Simulation summary

cubic TaC by r²SCAN => lattice constant a 4.4619 Å [experiment: a = 4.455 Å (B1 (NaCl), MC_x)]
perovskite CaTiO₃ with 2 Ca replaced by Y and 2 Ti by Al in a supercell of 8 formula units, space group P1, single quasi-random configuration, relaxed stress-free cell, referred to pseudocubic axes a ≤ b ≤ c by r2SCAN+rVV10 (remark: not checked against measurements) => lattice constant a 3.772 Å, lattice constant b 3.787 Å, lattice constant c 3.788 Å, volume per formula unit 54.10 Å³
wz-AlN:Sr,Sn with 8.33% Sr and 8.33% Sn as percentages of all cation sites, fully relaxed Al₄₀Sr₄Sn₄N₄₈ supercell, one special quasi-random structure by HSE (remark: not checked against measurements) => lattice constant a 3.205 Å, lattice constant c 5.125 Å
wurtzite AlN doped with Sc (25% of all cation sites), with the dopants restricted to alternating c-planes, Al₃₆Sc₁₂N₄₈ cell at its equilibrium lattice parameters by r2SCAN+rVV10 => lattice constant a 3.213 Å, lattice constant c 5.046 Å
zinc blende AlN doped with 8.33% Nd on the cation sites, fully relaxed Al₄₄Nd₄N₄₈ supercell, one special quasi-random structure by r2SCAN+rVV10 (remark: not checked against measurements) => lattice constant a 4.454 Å
beryllium-doped wurtzite ZnO (4.17% of cation sites), fully relaxed Zn₄₆Be₂O₄₈ supercell, one special quasi-random structure by r2SCAN+rVV10 (remark: not checked against measurements) => lattice constant a 3.201 Å, lattice constant c 5.162 Å
orthorhombic (oIII, Pca2_1) Hf₀.₅Zr₀.₅O₂ with 3.12% of its oxygen sites left vacant without charge compensation, (001)-oriented film at 0% biaxial strain, single Hf₁₆Zr₁₆O₆₂ special quasirandom structure by r²SCAN (remark: not checked against measurements) => lattice constant a 5.261 Å, lattice constant b 5.052 Å, lattice constant c 5.060 Å
Pb₃Sr₂ in No. 127 by r²SCAN => lattice constant a 8.373 Å, lattice constant c 4.983 Å [experiment: a = 8.367, c = 4.883 Å (293 K, diffraction)]
cubic zinc-blende AlN with 16.7% of the cations substituted by Mg and 16.7% by Zr, fully relaxed Al₃₂Mg₈Zr₈N₄₈ supercell, one special quasi-random structure by DFT-LDA (remark: not checked against measurements) => lattice constant a 4.491 Å
Hg₁₉Cs₅ in No. 87 by r²SCAN => lattice constant a 12.087 Å, lattice constant c 11.020 Å [experiment: a = 11.803, c = 10.814 Å]
wurtzite Zn0.67Mg0.33O with Hf on 2.08% of the cation sites and compensating vacancies on 2.08% of the cation sites, stress-free, one quasi-random Zn30Mg16HfO48 cell by r2SCAN+rVV10 (remark: not checked against measurements) => lattice constant a 3.267 Å, lattice constant c 5.075 Å
CdPd in No. 123 by GGA-PBEsol => lattice constant a 2.998 Å, lattice constant c 3.665 Å [experiment: a = 3.032, c = 3.623 Å (296 K, powder XRD)]